DFT results

[PBEsol] FeIr2Zn [No. 123], Pt_{Ir} defect, 1 in 16: lattice constant a = 2.723 angstrom, cell parameter along the c axis = 7.096 angstrom, avg. dopant–NN distance (12 neighbors) = 2.673 angstrom, relative change in volume per atom = 0.393 %
[PBEsol] W5Ir4Ni [No. 123]: elastic tensor component C33 = 543.1 GPa, elastic tensor component C44 = 232.6 GPa, Poisson's ratio (Hill) = 0.272, vL (polycrystal) = 5.426 km/s, transverse wave speed cT in a polycrystalline solid = 3.039 km/s, Debye temperature derived from elastic moduli = 414.1 K
[PBEsol] Na2IrO4 [No. 12]: calculated band gap Eg = 0.00 eV
[r2SCAN] ordered Ba1.5Sr0.5IrO4 [No. 38]: E_f = -2.15 eV/atom
[sX-LDA] SrMgH4 [No. 36], (010) facet, 6.6 Å film (remark: doubtful: it includes the strain energy of another functional's geometry): E_surf = 0.40 J/m^2
[PET-OMat-S+D3(BJ) (machine-learned potential)] Cd4AsSe2I [I-42m]: lowest q = 0 optical phonon frequency ν_opt (minus sign if imaginary) = 29.02 cm^-1
[HSE06] La3IrNi2Sn3 [No. 189], (10-10) facet, 19.2 Å film: work function = 2.63 eV
[HSE06] geikielite (magnesium titanate), (10-11) facet, 4.2 Å film: mean nearest-neighbour distance = 1.873 angstrom, geometric slab thickness excluding atomic radii = 2.835 angstrom, shortest interatomic distance = 1.834 angstrom
[PBEsol] MoPd2Si3 [Pmc21]: Debye temperature derived from elastic moduli = 480.1 K
[HSE06] NbPd3Zn2 [P4/mmm], Ta substituting for Nb, 1 in 4: substitutional energy = 0.01 eV
[HSE06] Ca2Pd3Sb2 [C2/m] (remark: doubtful: it includes the strain energy of another functional's geometry): E_f = -0.92 eV/atom
[r²SCAN+D3(BJ)-ATM] molybdenum ditelluride, Al_{Mo} defect in a sheet, 1 in 12: total spin magnetic moment of the cell = 3 Bohr magnetons, largest single-site spin moment (m_max) = 0.477 Bohr magnetons
[SCAN+rVV10] Mg2MnIBr5 [No. 8]: largest single-site spin moment (m_max) = 4.499 Bohr magnetons, formation energy referenced to the P-31m phases of Mg2MnI6 and Mg2MnBr6 = 7.703 meV atom⁻¹
[HSE06] WPd5Cu4 [P4/mmm], (110) surface, 5.9 Å film: calculated band gap Eg = 0.00 eV
[MS-PBEl] MgAu5Cu4 [P4/mmm], (101) surface, 12.4 Å film: work function = 4.41 eV
[PBEsol] ordered Sn0.25Ge0.75Se0.25Te0.75 [No. 8], neutral Ge_{Sn} defect, 48-atom cell, from the pure elements: formation enthalpy = 0.34 eV
[SevenNet-0 (machine-learned potential)] AuCd2GaO4 [No. 39]: atomic volume = 15.8 Å³ per atom
[BEEF-vdW] BaPdAg [No. 187], Pt_{Ag} defect, 1 in 12: density of states N(E) averaged over approximately EF ± 0.4 eV = 0.375 states/eV per atom
[PBEsol] BaSrPBr [No. 160], (11-20) facet, 6.8 Å film: ionisation energy = 3.05 eV
[r²SCAN+D3(BJ)] YHBrI [No. 164], nanosheet, 1 layer (remark: doubtful): ionisation energy = 6.39 eV
[TASK] strontium orthostannate [No. 64], Ge_{Sn} defect, 1 in 4: calculated widest band gap in the vicinity of the Fermi level = 4.570 eV, calculated gap between the highest occupied and lowest unoccupied levels = 4.570 eV; vs experimental value: undoped Sr2SnO4 (Cmce): optical gap = 4.6 eV (roughly, at an unstated temperature, by optical absorption)
[PBEsol] AlGa3NPAs2 [Cm]: compression modulus = 92 GPa
[LDA] InAl3P2As2 [Cm], (010) surface, 4.0 Å film: ionisation energy = 5.86 eV
[r2SCAN] WPtCu [P4/nmm], (100) surface, 4.1 Å film: work function = 4.60 eV
[PBEsol+DMFT] ZrCoPt2 [No. 123], Ir_{Pt} defect, 1 in 16: largest long-lived d-shell local moment in the paramagnetic state = 0.649 Bohr magnetons, largest instantaneous d-shell magnetic moment = 1.537 Bohr magnetons
[PBEsol] YNi2In [P63/mmc]: E_f = -0.41 eV/atom
[HSE06] ZrPdAl5 [No. 123], Ni_{Al} defect (11-fold site), 1 in 20: density of states N(E) averaged over approximately EF ± 0.4 eV = 0.254 states/eV per atom
[HISS] Mg2MnCl6 [C2/m], sheet, 2 layers: ionisation energy = 8.51 eV
[HSE06] MnCo4Al5 [No. 123], (110) facet, 4.0 Å film: net magnetization = 1.05 μB per atom
[r²SCAN+rVV10] HfZrNi3 [Cmc21]: E_f = -0.39 eV/atom
[r2SCAN] CsAuTe2Se [C2/c], (100) surface, 9.7 Å film: calculated band gap Eg = 0.66 eV
[vdW-DF3-opt1] Ca3Cu4Ga4 [No. 217]: density of states N(E) averaged over approximately EF ± 0.4 eV = 0.461 states/eV per atom